Q: What does r2SCAN+rVV10+SOC give for monoclinic WCr$_{10}$ (No. 12) (+1% biaxial strain parallel to (010))?
A: The calculated energy band gap is 0.00 eV.

Task: estimate the LDA result for orthorhombic CoPt$_2$Cu$_2$Al (No. 42) (under 3 GPa).
Answer: calculated energy band gap 0.00 eV

Task: estimate the PBEsol result for rhombohedral LiN$_3$ (No. 166).
Answer: calculated energy band gap 3.59 eV

Q: What does HSE06 give for hexagonal HfWSi (No. 189)?
A: The calculated energy band gap is 0.00 eV.

Q: What does PBEsol give for orthorhombic LuCrB$_4$ (No. 65)?
A: The calculated energy band gap is 0.00 eV.

Task: estimate the HSE06 result for tetragonal Fe$_4$PtPd$_3$ (No. 123).
Answer: calculated energy band gap 0.00 eV

Measurements on unstrained NbC (NaCl type, Fm-3m) find a band gap of 0 eV (a metal, no gap).
Task: estimate the PBEsol result for cubic NbC (No. 225) (cell parameters taken from HfC).
Answer: calculated energy band gap 0.00 eV

Q: What does r2SCAN+D3(BJ)-ATM give for monoclinic C$_5$H$_4$N$_2$O$_2$ (No. 11) (under 1 GPa)?
A: The calculated energy band gap is 3.07 eV.

Task: estimate the HSE06 result for Na2AgCuTe2 (P-6m2, no. 187).
Answer: calculated energy band gap 1.15 eV

Q: What does MN15-L give for NiPbH6 (R-3m) (+2.4% biaxial strain in the (10-10) plane)?
A: The calculated energy band gap is 2.77 eV.

Q: What does r2SCAN give for monoclinic Sr$_2$RuAuZn$_6$ (No. 12)?
A: The calculated energy band gap is 0.00 eV.

Task: estimate the r2SCAN result for trigonal La$_3$TiAl$_2$O$_9$ (No. 164) ((11$\bar{2}$0)-plane biaxial strain: +3%, cell clamped out of plane) (remark: doubtful: the gap is so narrow that the bands may be crossed or inverted).
Answer: calculated energy band gap 0.06 eV

Q: What does HSE06 give for monoclinic GaAl$_4$BP$_6$ (No. 8)?
A: The calculated energy band gap is 1.84 eV.

Q: What does r2SCAN-L give for orthorhombic Hf$_3$Ta$_4$TiSi$_4$ (No. 38) (+2% biaxial strain parallel to (001))?
A: The calculated energy band gap is 0.00 eV.

Experimentally, BaSnO3 (cubic perovskite, Pm-3m) has a band gap of 2.95 eV (single crystal, optical transmission).
Task: estimate the HSE06 result for rhombohedral BaSnO$_3$ (No. 148).
Answer: calculated energy band gap 4.47 eV

Task: estimate the PBEsol result for orthorhombic YIrGe$_2$ (No. 63) (under 9 GPa).
Answer: calculated energy band gap 0.00 eV

Task: estimate the PBEsol result for FeCo8 (I4/mmm) (-0.8% uniaxial strain along [100]).
Answer: calculated energy band gap 0.00 eV

Task: estimate the TPSS result for cubic WSi (No. 198).
Answer: calculated energy band gap 0.00 eV

Task: estimate the r2SCAN+rVV10 result for monoclinic Hf$_4$Pt$_3$Ag (No. 6).
Answer: calculated energy band gap 0.00 eV

Task: estimate the PBE0 result for rhombohedral B$_5$AlN$_4$P$_2$ (No. 146) (+1% biaxial strain parallel to (0001)).
Answer: calculated energy band gap 4.11 eV

Q: What does mBEEF give for Hf3Te4 (C2/m) (at 4.5 GPa)?
A: The calculated energy band gap is 0.00 eV.

Q: What does PBEsol give for monoclinic Ni$_4$AuIn (No. 12) (under 5 GPa)?
A: The calculated energy band gap is 0.00 eV.

Task: estimate the HISS result for monoclinic TaMo$_3$Se$_6$Te$_2$ (No. 8) (uniaxially strained by +1% along [100]).
Answer: calculated energy band gap 0.00 eV

Task: estimate the GW (G0W0@r2SCAN) result for tetragonal ZnY$_2$SnN$_4$ (No. 121).
Answer: calculated energy band gap 1.61 eV

Task: estimate the HSE06 result for trigonal Sc$_6$O (No. 162).
Answer: calculated energy band gap 0.00 eV

As measured, ZnGeAs2 (chalcopyrite, I-42d) at ambient pressure has a band gap of 1.15 eV (at Γ).
Q: What does PBEsol+SOC give for chalcopyrite ZnGeAs$_2$ (under 0.5 GPa) (remark: doubtful: the gap is so narrow that the bands may be crossed or inverted)?
A: The calculated energy band gap is 0.13 eV.

Q: What does revM11 give for monoclinic Rb$_2$Au$_2$SeS$_5$ (No. 5)?
A: The calculated energy band gap is 7.56 eV.

Task: estimate the HSE06 result for trigonal PdAuCu$_3$In (No. 156).
Answer: calculated energy band gap 0.00 eV

Q: What does sX-LDA give for NiAs-type IrSn (P63/mmc)?
A: The calculated energy band gap is 0.00 eV.

Task: estimate the vdW-DF-C09 result for Al2TiO5 (Pnnm) (at 20 GPa).
Answer: calculated energy band gap 3.86 eV

Q: What does r2SCAN give for MgCd2Te3 (Cc)?
A: The calculated energy band gap is 1.77 eV.

Task: estimate the PBEsol result for orthorhombic InGa$_4$N$_3$Sb$_2$ (No. 44).
Answer: calculated energy band gap 0.00 eV